Compound & Symmetry & Case & Functional & Remark & Result & measured \\
\hline
monoclinic Bi$_2$Se$_3$ & P2$_1$/m & (100) face, 7.2-Å-thick slab & mBEEF & doubtful: it includes the strain energy of another functional's geometry & surface formation energy 0.10 J m⁻² & - \\
Pd$_2$MgAs & - & thin film exposing the (001) face, ~8 Å thick, indexed on the ordered crystal's axes, outermost Mg replaced by In & PBEsol & - & nearest-neighbor distance averaged over all atoms 2.535 Å; height difference Δz between the highest and lowest atoms 7.364 Å; substituent–host nearest-neighbor distance in the film 2.758 Å & - \\
monoclinic ZnBe$_2$Te$_3$ & Cc & (010) face, 12.2-Å-thick slab & PBEsol & - & calculated band gap 1.72 eV & - \\
tetragonal PtZr$_2$Si$_2$ & P4/mbm & (100) face, 12.7-Å-thick slab & HISS+SOC & - & calculated band gap 0.00 eV & - \\
baddeleyite (ZrO$_2$) & - & Ga$_{\mathrm{Zr}}$, on 1 of 8 sublattice sites & r2SCAN & doubtful & total spin magnetic moment of the cell 1 μ_B & - \\
Ba2BiNbO6 & I4/m & Zr substituting for Nb, 1 in 4 & AM05 & - & calculated largest E$_g$ near the Fermi energy 2.048 eV; calculated E$_{gap}$ (HOMO-LUMO) 0.000 eV & Ba2BiNbO6 (double perovskite, R-3): band gap 2.8 eV (film, 300 K, UV-vis-NIR absorption) \\
Ti8NbWN10 & Cmmm & - & PET-OMAD-S (machine-learned potential) & doubtful: the cell and its end members may not have kept one structure & mixing energy relative to Ti$_4$NbN$_5$ and Ti$_4$WN$_5$ in the I4/mmm structure -1.130 meV atom⁻¹ & - \\
tetragonal Al$_4$Ti$_2$Hf & I4/mmm & Pb$_{\mathrm{Al}}$, on 1 of 16 sublattice sites & r2SCAN & - & lattice constant a 6.695 Å; unit cell dimension c 5.382 Å; ⟨d⟩ from the doped site to its 9 NNs 2.864 Å; lattice volume change on a per-atom basis 1.751 % & - \\